Crystal & Space group & Functional & Calculated band gap [eV] & experiment \\
\hline
BaLaMnSnO6 & Cm & DFT-HSE06 & 2.11 & - \\
BeO & P6$_{3}$/m & DFT-r2SCAN & 7.09 & BeO (P63mc): band gap = 10.6 eV \\
Co$_{2}$RhS$_{4}$ & C2/m & DFT-HSE06 & 0.00 & - \\
YBi2MnO6 & P1 & DFT-HSE06 & 3.10 & - \\
AgNbF$_{6}$ & P$\bar{3}$1c & DFT-HSE06 & 4.47 & - \\
RbCaVBr$_{6}$ & P312 & DFT-HSE06 & 2.67 & - \\
Be$_{2}$PtBr$_{8}$ & C2/m & r2SCAN+rVV10 & 1.59 & - \\
Cs$_{2}$Rb$_{2}$KCuSb$_{2}$ & R$\bar{3}$m & DFT-HSE06 & 1.54 & - \\
KBiSe2 & R-3m & DFT-HSE06 & 1.75 & band gap = 1.09 eV (powder, diffuse reflectance) \\
Au$_{5}$In$_{3}$ & Cmmm & DFT-r2SCAN & 0.00 & - \\
F$_{6}$NaPdRb & P312 & DFT-HSE06 & 4.71 & - \\
YCu$_{4}$Si$_{2}$ & Cmmm & DFT-r2SCAN & 0.00 & - \\